Compound, Space group, System, Theory, Remark, Volume per atom [Å3/atom], measured
YScAlN3, P2/c, at 15 GPa, PBEsol, -, 11, -
Mo₂SSe₂Te, "P3m1, #156", -1.6% biaxial strain in the (0001) plane, LDA, -, 19, -
rock-salt NSc, -, -, r2SCAN, -, 11, volume = 11.46 Å³/atom (diffraction)
orthorhombic GePd, -, -, r2SCAN, -, 16, volume = 15.75 Å³/atom (diffraction)
Cs₂MgO₆S₂, "R-3m, #166", -, PBEsol, -, 17, -
orthorhombic La₂O₅Ti, -, -, PET-OMat-S (machine-learned potential), -, 16, volume = 15.47 Å³/atom (diffraction)
B2 PbTe, -, -, MACE-MPA-0 (machine-learned potential), -, 32, PbTe (Fm-3m): volume = 33.60 Å³/atom (diffraction)
Fe₅O₈Zn, "F-43m, #216", +2.4% uniaxial strain along [110], PET-OMat-S (machine-learned potential), -, 11, -
Al4PAs3, Pmm2, +0.75% biaxial strain in the (001) plane, PET-MAD-S 1.6+D3(BJ) (machine-learned potential), -, 22, -
MnO₃Pb, "P6₃/mmc, #194", -, PBEsol+U, -, 12, -
NiO₄W, "P2/c, #13", -1.2% uniaxial strain along [001], r2SCAN, -, 11, unstrained NiO4W (P2/c): volume = 10.65 Å³/atom (diffraction)
Al₄CHf₈N₃, "P-3m1, #164", -, r2SCAN, -, 16, -
PdS₂Te₂V, "P2/m, #10", -, r2SCAN, -, 22, -
GePt₂Si, "Pmc2₁, #26", -4.5% uniaxial strain along [010], PET-OMat-S (machine-learned potential), -, 16, -
CaZrMoO6, P312, -, PBE, -, 14, -
TiWAl, P-6m2, -, PW91, -, 16, -
NiTe₂Zr₆, "P-62m, #189", -0.8% biaxial strain in the (10-10) plane, LDA, -, 20, -
Th2Sn3Bi3, R-3m, +3% uniaxial strain along [0001], r2SCAN, -, 29, -
AlGeNa, "F-43m, #216", -, PBEsol, -, 21, AlGeNa (P4/nmm): volume = 21.46 Å³/atom (diffraction)
LaNiHgSi, Cmmm, -1% biaxial strain in the (001) plane, PET-OMat-S (machine-learned potential), -, 21, -
LiIrGa2, Fm-3m, -, PBE, -, 14, volume = 13.53 Å³/atom (diffraction)
IrRh, "P4/mmm, #123", -2.25% biaxial strain in the (001) plane, PBE, -, 14, -
Al₆Ni₅Pd, "C2/m, #12", -, SevenNet-l3i5 (machine-learned potential), -, 12, -
O₂Zr, "P4₂/nmc, #137", +2.4% biaxial strain in the (001) plane, rigid-ion Morse (force field), doubtful, 11, unstrained O2Zr (P42/nmc): volume = 11.16 Å³/atom (diffraction)